According to DFT-PBEsol, CoP2U [P4/nmm, no. 129] has a net spin moment of 0.4 μB per atom.
In the lab, Mn2CoGe (F-43m) shows a saturation moment per atom of 0.7475 μB (polycrystal, 5 K, SQUID). According to DFT (r2SCAN), inverse Heusler Mn2CoGe [F-43m] has a net spin moment of 1.8 μB per atom.
According to HSEsol, a slab model of the (110) surface of Cl6Cs2MnTl (≈8-Å-thick layer with the outermost Cl substituted by I, indices in the ordered crystal's lattice basis) has a net spin moment of 0.4 μB per atom.
According to DFT (LDA), a (100) slab of O2V [I4/m, no. 87] (15.0 Å thick film) has a net spin moment of 0.3 μB per atom.
At the DFT-PBEsol level, a (100) slab of Ge4MnSe5 [I4, no. 79] (8.7 Å thick film) shows a net spin moment of 0.5 μB per atom.
According to DFT-PBEsol, the (001) surface of Hf2CrN3 [I4/mmm] (19.7 Å film) has a net spin moment of 0.4 μB per atom.
At the v2-sregTM level, a (0001) slab of Co3Fe4 [R-3m, no. 166] (5.7 Å thick film) shows a net spin moment of 2.4 μB per atom.
According to BLYP, a (110) slab of NiO4V [C2/c, no. 15] (4.5 Å thick film) has a net spin moment of 0.2 μB per atom.
According to HSE03, a (10-10) slab of CdCuGd [P-62m, no. 189] (19.2 Å thick film) has a net spin moment of 2.6 μB per atom.
According to DFT-PBEsol, Br2Cl4KV2 [C2, no. 5] has a net spin moment of 0.6 μB per atom.
According to DFT (r2SCAN), Ba2O6RuTi [Fm-3m, no. 225] (remark: doubtful: two programs disagree under PBEsol) has a net spin moment of 0.2 μB per atom.
According to DFT (r2SCAN), a (100) slab of CrGeMn2N [I4/mcm, no. 140] (10.3 Å thick film) has a net spin moment of 2.0 μB per atom.